DFT results

We ran r2SCAN+SOC on HfTaGe (#129) and found that its volume is 18 Å³/atom. When YZnAsO (#166) is calculated with HSE06, the calculated band gap is 1.5 eV. In the lab, YZnAsO (P4/nmm) shows a band gap of 1.9 eV (optical). When MgZn₃Se₂Te₂ (#38) is calculated with PET-OMAD-S (machine-learned potential) (remark: without LO-TO splitting), the top optical phonon is 288 cm-1. We ran r2SCAN on Cs₂SrPbCl₆ (#225) (remark: doubtful: two programs disagree under PBEsol) and found that its hole mass (harmonic mean over directions) is 0.859 m_e. When Y₆MoO₁₂ (#148) is calculated with HSE06, the calculated band gap is 3.6 eV. We ran LDA on Ga₄AlN₃Sb₂ (#160) (remark: doubtful) and found that its density of states within about 0.2 eV of the Fermi level is 0.196 states/eV per atom. When Mg₃Al (#221) is calculated with r2SCAN, the phonon-limited resistivity at 300 K is 6 μΩ cm. When Rb₂NaNbSe₄ (#121) is calculated with r2SCAN, the energy of formation is -1.3 eV/atom. When In3GaAl2As6 (P3m1) is calculated with HSE06, the calculated smallest direct gap is 0.857 eV. When FrCsBaSrF₆ (#216) is calculated with PET-MAD-S 1.6 (machine-learned potential), the volume is 24 Å³/atom. We ran DD-PBE0 on InGa2N3 (Imm2) (+1% biaxial strain in the (100) plane) and found that its calculated band gap is 1.4 eV. We ran HSE06 on hexagonal magnesium boron nitride (+0.5% biaxial strain in the (11-20) plane) and found that its lattice constant a is 3.540 Å, its lattice constant c is 16.11 Å, its density is 2.401 g/cm³, its mean distance to the nearest neighbour is 1.740 Å, its shortest distance from Mg to its first shell of neighbours is 2.038 Å and its longest distance from Mg to its first shell of neighbours is 2.141 Å. In experiments on Mg3BN3 (hexagonal, Mg3BN3(I), low-pressure phase, P63/mmc), the density is 2.4 g/cm³ (calculated from lattice parameters). In experiments on unstrained Mg3BN3 (P63/mmc), a = 3.545, c = 16.035 Å (diffraction). When wurtzite magnesium telluride (+3% biaxial strain in the (0001) plane, other dimensions held) is calculated with PET-MAD-S 1.6 (machine-learned potential), the energy relative to the unstrained cell is 14.83 meV/atom and the mean in-plane stress, positive in tension is 2.220 GPa. We ran LDA on La₂Zn₃InAl₄ (#38) and found that its volume is 20 Å³/atom. When Rb3LuBr6 (R-3) is calculated with LAK, the mean electron mass is 0.41 m_e. We ran PBEsol on W₂AlGaS₈ (#8) and found that its bulk modulus is 64 GPa. We ran PBEsol+SOC on MnCu₄In (#216) (+3% uniaxial strain along [110]) and found that its net moment is 0.7 μB/atom. When Ba₄ZrSnO₈ (#65) is calculated with SOGGA11-X (remark: doubtful: it includes the strain energy of another functional's geometry), the energy of mixing from Ba2ZrO4 and Ba2SnO4 in the I4/mmm structure is -5.960 meV/atom. When NbGa (#63) is calculated with PET-OMAD-S (machine-learned potential), the energy of formation is -0.4 eV/atom. When Ti3PtN (Pm-3m) is calculated with HSE06, the lowest optical phonon at the zone centre (negative if imaginary) is 121.5 cm⁻¹. When Ni₂CuAl (#139) (+0.5% biaxial strain in the (001) plane) is calculated with r2SCAN, the lattice constant a is 3.752 Å, the lattice constant c is 6.407 Å, the density is 7.654 g/cm³, the mean distance to the nearest neighbour is 2.467 Å, the shortest distance from Al to its first shell of neighbours is 2.467 Å and the longest distance from Al to its first shell of neighbours is 2.653 Å. When MgHgS2 (Pmc21) is calculated with PBEsol on HSE06 bands + spin-orbit coupling, the electron mobility at 300 K (mean over directions) is 198.3 cm²/(V s). We ran PBEsol on RbScTe₂ (#194) and found that its elastic constant C13 is 20.28 GPa, its elastic constant C33 is 59.52 GPa, its elastic constant C44 is 20.83 GPa, its Poisson's ratio (Hill average) is 0.257, its longitudinal speed of sound in a polycrystal is 3.438 km/s and its transverse speed of sound in a polycrystal is 1.966 km/s. When Cs2NaLiMn2Te4 (C222) is calculated with HSE06 (remark: not the ground state), the energy of formation is -1.1 eV/atom.